Computed values

| Crystal | Space group | Case | Method | Remark | Result | measured |
|---|---|---|---|---|---|---|
| ReMoO6 | P4/mmm | - | r²SCAN+rVV10 | doubtful: the cells may differ in a second way, such as a distortion that only some of them made, so their differences needn't come from the stated change | V/N 13.3 Å³ per atom | - |
| InAuPdBi | F-43m | lattice fixed to that of InAuPdSn | PBE | - | D(E) averaged from about 0.2 eV below to about 0.2 eV above E_F 0.778 states/eV per atom; average v_F 5.345 10⁵ m/s | - |
| α-Ti | - | - | PBE | - | incompressibility 112 GPa | bulk modulus 107.7 GPa (293 K) |
| zinc-blende GaAs | F-43m | -1.5% biaxial strain in the (110) plane | PBE | - | energy relative to the unstrained structure 4.914 meV/atom; ⟨σ_∥⟩ (tension positive) -2.132 GPa | - |
| Ru2BSb | P21 | - | r2SCAN | - | D(E) averaged from about 0.2 eV below to about 0.2 eV above E_F 0.621 states/eV per atom | - |
| CuPt-type In0.5Ga0.5As | - | (0001)-plane biaxial strain: +2.4% | PET-OMat-S (machine-learned potential) | - | lowest optical phonon frequency at Γ (imaginary shown as negative) 45.24 cm-1 | - |
| Sc2AlN3 | I4/mmm | - | PBE | - | V/N 10.6 Å³ per atom | - |
| TiCl4 | P2/c | - | vdW-DF-cx | - | calculated E_g (direct) 2.421 eV | - |
| ordered InTe0.5S0.5 | R-3m | - | RPBE | doubtful: it includes the strain energy of another functional's geometry | formation energy from the elements -0.23 eV per atom | - |
| CoPdNi2Si8 | Cm | - | MACE-MPA-0 (machine-learned potential) | - | lowest optical phonon frequency at Γ (imaginary shown as negative) 58.74 cm-1 | - |
| Pb2ZrTiO6 | R3m | - | MACE-MPA-0 (machine-learned potential) | - | ΔE relative to P4/mmm -40.90 meV/atom | - |
| As4Se4BrClI2 | - | two-dimensional (2D) nanosheet | PBEsol | doubtful: the k-points may have missed a band edge, or a crossing of bands | electron band mass 0.42 mₑ | - |
| tetragonal PbTiO3 | P4mm | - | r2SCAN | - | directionally averaged hole effective mass (harmonic mean) 0.536 mₑ | - |
| zinc blende BeSe | - | applied [110]–[001] shear of +3% | r²SCANh | - | calculated E_g (direct) 5.480 eV | unstrained BeSe (zincblende, F-43m): smallest direct gap 5.5 eV (direct gap at zone centre) |
| L12 YIn3 | - | - | r2SCAN | without LO-TO splitting | highest optical phonon frequency at Γ 164 cm-1 | - |
| ordered Na0.5Li0.5S | P63/mmc | - | PBEsol | - | cell parameter a 4.133 Å; c-axis length 10.32 Å; density ρ 2.045 g/cm3; ⟨d_NN⟩ 2.423 Å; shortest center-to-vertex distance in the Li coordination polyhedron 2.612 Å; longest Li bond length in the first coordination shell 2.612 Å | - |
| AuBr | - | two-dimensional (2D) nanosheet | HSE06 | - | calculated bandgap 1.39 eV | - |
| SnGeSSe | Pm | (001)-plane biaxial strain: +1.5% | HSE06@PBE | - | calculated E_g (direct) 1.455 eV | - |
| wurtzite AlAs | - | - | GW (G0W0@PBE) | - | calculated E_g (direct) 2.567 eV | AlAs (F-43m): smallest direct gap 3.13 eV (Gamma-Gamma) |
| Zn7S4Se3 | R3m | - | PBEsol | - | cell parameter a 3.870 Å; c-axis length 66.60 Å; density ρ 4.745 g/cm3; ⟨d_NN⟩ 2.350 Å; shortest center-to-vertex distance in the Se coordination polyhedron 2.405 Å; longest Se bond length in the first coordination shell 2.445 Å | - |
| CdP4 | P21/c | uniaxially strained by +2.25% along [001] | PBEsol | - | V/N 20.3 Å³ per atom | unstrained CdP4 (P21/c): volume 20.67 Å³/atom (diffraction) |
| Fe3Ag | Pm-3m | - | EAM (force field) | without LO-TO splitting | highest optical phonon frequency at Γ 224 cm-1 | - |
| WSSe | P-3m1 | - | GFN1-xTB (tight binding) | - | lowest optical phonon frequency at Γ (imaginary shown as negative) 22.88 cm-1 | - |
| In2GaAlP4 | P-42m | - | PBE | - | density ρ 3.980 g/cm3; ⟨d_NN⟩ 2.443 Å; cell parameter a 5.715 Å; c-axis length 5.751 Å; average of the 4 shortest interatomic distances from the P site 2.482 Å | - |
| HfNi2Si2 | I4/mmm | -2% uniaxial strain along [001] | PW91 | - | calculated bandgap 0.00 eV | - |
| SnGe2SiO8 | C2 | - | PBE+D3(BJ) | - | directionally averaged hole effective mass (harmonic mean) 3.270 mₑ | - |
| Na3VO4 | I-42m | (001)-plane biaxial strain: +0.8% | PBE | - | static ε_r 5.7 | - |
| Fe5Co3 | Im-3m | (001)-plane biaxial strain: +1.6% | EAM (force field) | - | V/N 11.5 Å³ per atom | - |
| NbNiGe2Si2 | C2 | under 5 GPa | PBEsol | - | D(E) averaged from about 0.2 eV below to about 0.2 eV above E_F 0.677 states/eV per atom | - |
| BaSrTi2O6 | Amm2 | - | TPSS | - | calculated bandgap 1.91 eV | BaSrTi2O6 (alloy, Pm-3m): band gap 3.46 eV (film, optical absorption edge) |
| ordered Hf0.75Ti0.25O2 | Pmm2 | - | r2SCAN | doubtful: it includes the strain energy of another functional's geometry | formation energy from the elements -3.59 eV per atom | - |
| ordered ZnS0.5Se0.5 | P3m1 | uniaxially strained by +2% along [11-20] | LDA | - | lowest optical phonon frequency at Γ (imaginary shown as negative) 59.78 cm-1 | - |